Computed values

Task: estimate the r²SCAN result for AlB2-type thorium disilicide.
Answer: unit-cell edge length c 4.179 angstrom
In the lab, it shows a = 4.136, c = 4.126 Å (AlB2 type, low-temperature form).

Q: What does B3LYP give for Tl-2212 (Tl-2212)?
A: The Debye temperature TD is 331 K.
In experiments on it, the Debye temperature is 255 K (calorimetric, low-temperature limit).

Q: What does PBE0 give for barite-type strontium sulfate?
A: The unit-cell edge length a is 8.370 angstrom, the lattice parameter b is 5.409 angstrom and the unit-cell edge length c is 6.901 angstrom.
Experimentally, it has a = 8.354, b = 5.346, c = 6.867 Å (single crystal, single-crystal X-ray diffraction, on the paper's own axes).

Q: What does r2SCANh give for K3NaSn3Se8 (space group No. 125)?
A: The unit-cell edge length a is 8.230 angstrom and the unit-cell edge length c is 13.773 angstrom.

Task: estimate the PBE0 result for pyrite-type osmium disulfide (space group No. 205) (on the r2SCAN structure).
Answer: calculated minimum direct energy gap 1.80 eV

Q: What does r2SCAN+D3 give for eitelite Na2Mg(CO3)2?
A: The unit-cell edge length a is 4.911 angstrom and the unit-cell edge length c is 16.118 angstrom.
Experimentally, it has a = 4.939, c = 16.382 Å (single crystal, synchrotron single-crystal XRD).

Task: estimate the an optimally tuned hybrid with spin-orbit coupling result for bytízite (Cu3SbSe3) (on the r2SCAN structure).
Answer: calculated band-gap energy 1.33 eV
Experimentally, it has a band gap of 0.95 eV (powder, 295 K, optical absorption edge).

Q: What does r2SCAN0 give for Yb (ytterbium) (space group No. 225)?
A: The volume per atom is 43.4 Å³/atom.
Experimentally, Yb (P63/mmc) has a volume of 41.63 Å³/atom (diffraction).

Q: What does r2SCAN+D4 give for spinel zinc thiochromite (remark: without LO-TO splitting)?
A: The maximum zone-center phonon frequency (no LO-TO splitting) is 393 cm-1.

Q: What does HSE give for rock-salt hafnium carbide?
A: The volume per atom is 12.4 Å³/atom.

Task: estimate the SCAN result for KCu3S2 (space group C2/m).
Answer: unit-cell edge length a 14.441 angstrom, lattice parameter b 3.849 angstrom, unit-cell edge length c 8.211 angstrom and crystallographic angle β 112.96 deg
Experimentally, KCu3S2 (C2/m) has a = 14.773, b = 3.946, c = 8.182 Å (single crystal, X-ray diffraction, on the paper's own axes).

Task: estimate the revPBE+D3 result for YCd4O(BO3)3 (space group Cm).
Answer: unit-cell edge length a 7.971 angstrom, lattice parameter b 15.837 angstrom, unit-cell edge length c 3.501 angstrom and crystallographic angle β 99.86 deg

Task: estimate the LDA result for BaY2ZnO5 (space group No. 62).
Answer: clamped-ion dielectric permittivity ε(∞) 4.61

Q: What does HSE give for antifluorite potassium selenide?
A: The unit-cell edge length a is 7.704 angstrom.
In the lab, it shows a = 7.68 Å (fluorite, X-ray diffraction).

Task: estimate the vdW-DF-cx result for hcp osmium.
Answer: unit-cell edge length a 2.735 angstrom and unit-cell edge length c 4.317 angstrom
Experiment gives it a = 2.74 Å (hexagonal).

Task: estimate the HSE result for Tl2Hg3Se4 (space group No. 15).
Answer: unit-cell edge length a 12.570 angstrom, lattice parameter b 6.890 angstrom, unit-cell edge length c 14.025 angstrom and crystallographic angle β 112.59 deg

Task: estimate the HSE06+D3 result for beryllonite (sodium beryllium phosphate).
Answer: clamped-ion dielectric permittivity ε(∞) 2.41

Task: estimate the r2SCAN+D3 result for Bi12TiO20 (space group I23).
Answer: heat of formation -1.52 eV per atom

Q: What does LAK give for lanthanum orthoferrite (LaFeO3)?
A: The calculated minimum direct energy gap is 2.19 eV.

Q: What does HSE06, corrected for spin-orbit coupling give for Ba4Ga4SnSe12 (space group P-421c)?
A: The heat of formation is -1.35 eV per atom.

Q: What does an optimally tuned hybrid with spin-orbit coupling give for BaHgS2 (space group Pmc21) (on the r2SCAN+rVV10 structure)?
A: The calculated minimum direct energy gap is 2.42 eV.

Q: What does rVV10 give for spinel trinickel tetrasulfide?
A: The magnetic moment per atom is 0.00 μB per atom.

Task: estimate the vdW-DF-cx, Reuss's bound, as under hydrostatic pressure result for szomolnokite (FeSO4·H2O) (space group C2/c).
Answer: bulk modulus B 47 GPa
Experimentally, it has a bulk modulus of 45.2 GPa (high-pressure XRD).

Q: What does vdW-DF2 give for Pd2MnSn (space group Fm-3m)?
A: The heat of formation is -0.23 eV per atom.

Task: estimate the MS2 result for B2 RuGa (space group Pm-3m).
Answer: volume per atom 13.4 Å³/atom
In experiments on it, the volume is 13.64 Å³/atom (diffraction).

Q: What does r2SCAN+D3 give for CoTa2O6 (space group P42/mnm)?
A: The heat of formation is -2.70 eV per atom.

Q: What does vdW-DF2 give for Heusler Ru2VSi?
A: The heat of formation is -0.36 eV per atom.

Q: What does r2SCAN, Reuss's bound, as under hydrostatic pressure give for orthorhombic antimony sulfide?
A: The bulk modulus B is 16 GPa.
Experiment gives it a bulk modulus of 26.9 GPa.

Task: estimate the r2SCAN, Reuss's bound at 300 K result for karrooite (magnesium dititanate).
Answer: bulk modulus B 169 GPa
Experimentally, MgTi2O5 (Cmcm) has a bulk modulus of 158 GPa (karrooite (pseudobrookite type), disordered cations, K' fixed at 4, high-pressure X-ray diffraction).

Q: What does HSEsol give for CaMg2Bi2 (space group No. 164)?
A: The unit-cell edge length a is 4.719 angstrom and the unit-cell edge length c is 7.614 angstrom.
Measurements on it find a = 4.73, c = 7.68 Å (diffraction).

Task: estimate the PBE0 result for CrCl3 (chromium(III) chloride) (space group No. 12).
Answer: calculated minimum direct energy gap 4.85 eV
Experimentally, CrCl3 (C2/m) has an optical gap of 3.1 eV (monoclinic layered, optical transmission).

Task: estimate the r²SCAN result for Co2VGa (space group Fm-3m).
Answer: volume per atom 11.5 Å³/atom
Experiment gives it a volume of 12.08 Å³/atom (diffraction).